Calculated properties

PET-MAD-S 1.6 (machine-learned potential) predicts that SrHfH6 (space group C2/m) (remark: without LO-TO splitting) has a highest zone-center phonon of 1361 cm⁻¹.
rev-vdW-DF2 predicts that a sheet of PtSSe (-0.8% biaxial strain in its plane) (remark: without LO-TO splitting) has a highest zone-center phonon of 320 cm⁻¹.
PBEsol predicts that Ba2BiTaO6 (space group R-3) (+2% uniaxial strain along [0001], other dimensions held) has a mean distance to the nearest neighbour of 2.184 Å, a shortest distance from O to its first shell of neighbours of 2.003 Å and a longest distance from O to its first shell of neighbours of 2.003 Å.
r2SCAN+rVV10 predicts that tin monoxide (SnO) (space group Cmce) has a hole mass (harmonic mean over directions) of 0.729 m_e.
PBEsol predicts that HfSi4C3Ge2 (space group I-4m2) (under uniaxial strain of -1% in the [001] direction) has a density of states within about 0.2 eV of the Fermi level of 0.283 states/eV per atom and a uniaxial stress, positive in tension of -1.456 GPa.
MACE-MPA-0 (machine-learned potential) gives zinc-blende boron phosphide (space group F-43m) ((110) in-plane biaxial strain of -2.4%) a volume of 11.2 Å³ per atom. Measurements on unstrained BP (F-43m) find a volume of 11.77 Å³/atom (diffraction).
PBE gives CoNi3B2 (space group C2) ((100) in-plane biaxial strain of -1.2%) a lattice constant a of 6.613 Å, a lattice constant b of 4.913 Å, a lattice constant c of 6.454 Å, a density of 8.232 g/cm³, a mean distance to the nearest neighbour of 2.096 Å and a shortest distance from B to its first shell of neighbours of 2.074 Å.
PBE+D3 predicts that NaLaSbI (space group P4/mmm) has a formation energy of -1.31 eV per atom.